Computed values

At the PBEsol level, Al2InP2As [I-4m2, no. 119] shows a V/N of 23 A^3/atom.
According to HISS, Pt10RhIr [C2/m, no. 12] has a V/N of 15 A^3/atom.
At the HISS level, CuYOTe [P4/nmm, no. 129] shows a V/N of 19 A^3/atom.
According to r²SCAN, CsO3Cl [R3m] has a V/N of 19 A^3/atom. When it is measured, the volume is 19.67 Å³/atom (298 K, diffraction).
According to MACE-MPA-0 (machine-learned potential), CoCuSn4 [P4/mmm] has a V/N of 21 A^3/atom.
At the HSEsol level, Sr2OS [R-3m] shows a V/N of 21 A^3/atom.
At the MS0 level, ZrLaN2 [R-3m, no. 166] shows a V/N of 15 A^3/atom.
According to GFN1-xTB (tight binding), NiSi2 [Fm-3m] (+2% uniaxial strain along [110]) has a V/N of 15 A^3/atom. Experiment gives unstrained NiSi2 (Fm-3m) a volume of 13.17 Å³/atom (diffraction).
According to MACE-MPA-0+D3(BJ) (machine-learned potential), Cd2BeO3 [Imm2, no. 44] has a V/N of 12 A^3/atom.
At the rev-vdW-DF2 level, CuAgCaSi2 [F222, no. 22] shows a V/N of 18 A^3/atom.
At the r2SCAN+SOC level, Pd3Mo [P6_3/mmc, no. 194] shows a V/N of 15 A^3/atom.
At the vdW-DF3-opt1 level, PdMoNb2 [P4/mmm, no. 123] shows a V/N of 16 A^3/atom.
According to r²SCAN, V5Sc [Cmmm, no. 65] has a V/N of 15 A^3/atom.
At the r²SCAN level, Cd3ZnMg2Se3Te3 [Cm, no. 8] shows a V/N of 30 A^3/atom.
At the r2SCAN+rVV10 level, B6P2AsSb3 [P3m1, no. 156] shows a V/N of 15 A^3/atom.
According to HSE06+D3(BJ), Al4S4TeSe [Cm] (-3% biaxial strain in the (100) plane) has a V/N of 20 A^3/atom.